Simulation summary

According to PBE0@PBE, a (001) slab of rock-salt KCl (#225) (15.6 Å thick film) has an electron affinity of 0.6 eV. When KCl (Fm-3m) is measured, the electron affinity is 0.6 eV (published photoelectric threshold minus luminescence-excitation gap).
According to PBE0@PBE, a (11-20)-oriented film of ordered In0.5Ga0.5N (~8 Å thick, indexed on the ordered crystal's axes, outermost In replaced by Al) has an electron affinity of 3.9 eV.
At the r2SCAN meta-GGA level, the (100) surface of HfO2 (P42/nmc) (7.1 Å film) shows an electron affinity of 1.8 eV. In experiments on HfO2 (phase not stated), the electron affinity is 2.5 eV.
At the AM05 level, a (001) slab of ordered Ge0.4Si0.6 (#12) (d_slab = 5.3 Å, hydrogen termination) shows an electron affinity of 2.9 eV.
At the PBEsol+D3(BJ) level, a (010) slab of ordered In0.25Al0.75As (#8) (10.2 Å thick film) shows an electron affinity of 4.5 eV.
According to HSE06@PBE, a (100) slab of Al1 As3 In2 (#119) (6.4 Å thick film) has an electron affinity of 4.4 eV.
At the rev-vdW-DF2 level, a two-dimensional (2D) nanosheet of Ge1 Sb2 Te4 (#160) (1 monolayer) (remark: doubtful) shows an electron affinity of 4.4 eV.
At the GGA-PBE level, a (001) slab of rock-salt RbF (14.4 Å thick film) shows an electron affinity of 0.8 eV.
At the r2SCAN+D3(BJ) level, a (010) slab of Al2 As2 In1 Sb1 (#44) (8.5 Å thick film) shows an electron affinity of 4.1 eV.
At the GGA-PBEsol level, a two-dimensional (2D) nanosheet of Hf3 S4 Se2 (#8) (2L) shows an electron affinity of 5.2 eV.
According to GGA-PBEsol, a (100) slab of ordered Hf0.5Zr0.5O2 (#65) (10.2 Å thick film) has an electron affinity of 4.5 eV.
According to GGA-PBEsol, a (11-20) slab of ordered GaP0.25As0.75 (#160) (8.0 Å thick film) has an electron affinity of 3.9 eV.
According to PBE+D3(BJ), a two-dimensional (2D) nanosheet of S3 Sb2 (#164) (1 monolayer) has an electron affinity of 5.1 eV.
According to HSEsol, the (110) surface of MgO (Fm-3m) (13.5 Å film) has an electron affinity of 2.3 eV. In the lab, MgO (Fm-3m) shows an electron affinity of 1.2 eV.
At the GGA-PBEsol level, a (110) slab of Pt1 Si1 Zr1 (#216) (10.7 Å thick film) shows an electron affinity of 3.8 eV.
At the GGA-PBEsol level, a (11-20) slab of ordered Sn0.25Si0.75 (#160) (d_slab = 4.0 Å, hydrogen termination) shows an electron affinity of 3.1 eV.
According to DFT-LDA, a (11-20) slab of Al1 Ga1 In1 Sb3 (#156) (8.9 Å thick film) has an electron affinity of 4.0 eV.
At the GGA-PBEsol level, a (010) slab of ordered Al0.5Ga0.5P0.5As0.25Sb0.25 (#8) (6.0 Å thick film) shows an electron affinity of 5.1 eV.
At the r2SCAN meta-GGA level, the (010) surface of GaAlN2 (Pmc21) (16.5 Å film) shows an electron affinity of 3.4 eV.
At the HSE06@PBE level, a (110) slab of zinc-blende Si0.5Ge0.5 (d_slab = 15.9 Å, hydrogen termination) shows an electron affinity of 3.3 eV.
At the DFT-LDA level, the (10-10) surface of wurtzite ZnS (P63mc) (16.2 Å film) shows an electron affinity of 3.9 eV. When ZnS (phase not stated) is measured, the electron affinity is 3.9 eV (300 K).
At the revPBE level, a (100) slab of Ir1 Sb1 Te1 (#29) (12.8 Å thick film) shows an electron affinity of 4.6 eV.
According to r2SCAN meta-GGA, a neutral Se-site vacancy in a sheet of Ga1 Se1 (36 atoms per supercell) has an electron affinity of 4.6 eV.
At the GGA-PBE level, a two-dimensional (2D) nanosheet of ordered W0.5Mo0.5O3 (#38) (1 monolayer) (remark: doubtful) shows an electron affinity of 8.0 eV.
At the DFT-LDA level, a two-dimensional (2D) nanosheet of α-SnO (#129) (2L) shows an electron affinity of 3.7 eV. When SnO (P4/nmm) is measured, the electron affinity is 3.8 eV (printed film about 4 nm thick, UPS).
According to DFT-LDA, a two-dimensional (2D) nanosheet of tetradymite-type Sb2SeTe2 (1 monolayer) has an electron affinity of 4.6 eV.
According to r2SCAN meta-GGA, the (110) surface of zinc-blende GaAs (F-43m) (10.0 Å film) has an electron affinity of 4.2 eV. Experiment gives the (110) surface of GaAs (F-43m) an electron affinity of 4.07 eV (single crystal, (110) face, photoelectric threshold minus gap).
At the DFT-LDA level, a (11-20) slab of Pb2 S1 Se2 Sn1 (#156) (4.3 Å thick film) shows an electron affinity of 3.8 eV.
According to GGA-PBE, a (100) slab of rutile GeO2 (11.1 Å thick film) has an electron affinity of 6.7 eV.
According to GGA-PBEsol, a (0001) slab of geikielite (MgTiO3) (13.9 Å thick film) has an electron affinity of 2.4 eV.
According to GGA-PBE, a (010) slab of ordered AlP0.5As0.25Sb0.25 (#8) (6.1 Å thick film) has an electron affinity of 5.0 eV.
According to r2SCAN+D4, a (11-20) slab of ordered Hg0.5Zn0.5S0.5Se0.5 (#156) (10.1 Å thick film) has an electron affinity of 4.3 eV.